First-principles data

hexagonal ordered Ge₁.₅Si₁.₅N₄ (P-6, No. 174), +2.4% biaxial strain in the (0001) plane; r²SCAN; orientationally averaged electronic relative permittivity ε_r,∞ 4.489
RbMgHBr2 (Pmmm); GGA-PBEsol; CBM effective mass 0.36 mₑ
hexagonal gallium(II) sulfide, +1.5% biaxial strain in the (0001) plane; PBEsol+D3(BJ); E_strained − E_unstrained 3.716 meV per atom; average in-plane stress (tensile positive) 2.047 GPa
W2S3Se, sheet; HSEsol (remark: doubtful); valence band maximum below the vacuum level 5.77 eV
Hf3ZrC4 (R-3m), -2.25% uniaxial strain along [0001]; AM05; theoretical energy band gap 0.00 eV
CuCl (Fm-3m); GGA-PBEsol; heat of formation -0.26 eV per atom [expt.: CuCl (nantokite, F-43m): formation enthalpy = -137.2 kJ/mol (298 K)]
cubic ErZnPb (F-43m, No. 216), +3% biaxial strain in the (001) plane; DFT-LDA (remark: not the ground state); near-Fermi-level density of states (DOS, window half-width ≈ 0.2 eV) 5.462 states/eV per atom; avg. Fermi velocity v_F 0.367 10⁵ m/s; spin polarization near E_F -95.34 %; maximum local spin moment 2.292 Bohr magnetons
trigonal hafnium ditelluride (P-3m1, No. 164); DFT-LDA; lowest ω_opt(Γ) (< 0 if imaginary) 106.1 cm^-1
alpha-quartz silica, -1% biaxial strain in the (0001) plane; GGA-PBEsol (remark: without LO-TO splitting); maximum zone-center phonon frequency (no LO-TO splitting) 1138 cm^-1 [expt.: unstrained SiO2 (P3221): highest zone-centre phonon = 1157 cm⁻¹ (1.5 K, infrared reflectivity fit)]
orthorhombic RuNiAl₂ (Cmmm, No. 65), P4/mmm order with 67% unlike pairs; PW91; near-Fermi-level density of states (DOS, window half-width ≈ 0.4 eV) 0.276 states/eV per atom; energy per atom referenced to the Cmmm atomic arrangement -10.78 meV per atom
NaBaV2O6 (P4/mmm); r²SCAN; total magnetic moment per atom 0.10 Bohr magnetons per atom
hexagonal hafnium nitride (P6₃/mmc, No. 194), +2.4% uniaxial strain along [0001]; GGA-PBE; V/N 11.9 A^3/atom [expt.: unstrained HfN (Fm-3m): volume = 11.53 Å³/atom (diffraction)]
orthorhombic AlB₃P₄ (Imm2, No. 44); GFN1-xTB (tight binding); V/N 18.8 A^3/atom
rhombohedral cadmium chloride (R-3m, No. 166), -1% biaxial strain in the (0001) plane; DFT-LDA; E_strained − E_unstrained 1.035 meV per atom; average in-plane stress (tensile positive) -0.714 GPa
27R-silicon carbide, +3% biaxial strain in the (0001) plane, other dimensions held; GGA-PBEsol; hole effective mass m_h* harmonically averaged over directions 0.516 mₑ; E_strained − E_unstrained 32.88 meV per atom; average in-plane stress (tensile positive) 15.96 GPa [expt.: unstrained SiC (phase not stated): hole mass = 1 m_e (mean value)]
orthorhombic Ni₃In₃Sb₂ (Pmm2, No. 25), on the lattice of Ag3In3Sb2; GGA-PBE; ⟨d_NN⟩ 2.656 angstrom; average first-shell bond length around the Ni site 2.866 angstrom
AuCu5Sn4Bi2 (Cm), -0.75% biaxial strain in the (001) plane; r²SCAN; longest Au–neighbour distance in the first coordination sphere 3.029 angstrom; strain along the (001) plane normal 0.586 %
PdZnAl4 (I422), -1.2% biaxial strain in the (100) plane; PET-OMat-S (machine-learned potential); V/N 16.1 A^3/atom
CdI2, sheet; vdW-DF-cx; heat of formation -0.92 eV per atom
orthorhombic ordered Hf₀.₅Zr₀.₅O₂ (Cmmm, No. 65); GGA-PBE; unit cell dimension a 6.896 angstrom; lattice parameter b 6.911 angstrom; lattice parameter c 3.245 angstrom; crystallographic density D_x 7.166 g/cc; ⟨d_NN⟩ 2.100 angstrom; shortest Hf–neighbor distance in the first coordination shell 2.096 angstrom
monoclinic Ti₃MoSi₄ (Pm, No. 6); GGA-PBE; heat of formation -0.63 eV per atom
CaH₄ZnO₄, nanosheet, -1% biaxial strain in its plane; HSE06@PBE; CBM depth below vacuum 1.24 eV
monoclinic Hf₆CN₃ (Pm, No. 6), -1.5% biaxial strain in the (100) plane; LAK; near-Fermi-level density of states (DOS, window half-width ≈ 0.2 eV) 0.315 states/eV per atom
monoclinic ZrW₂TiSi₄ (Pm, No. 6), -1.5% biaxial strain in the (001) plane; MACE-MPA-0 (machine-learned potential) (remark: doubtful: it relaxed to a cell whose proportions differ from the given one's by over 8%); V/N 14.8 A^3/atom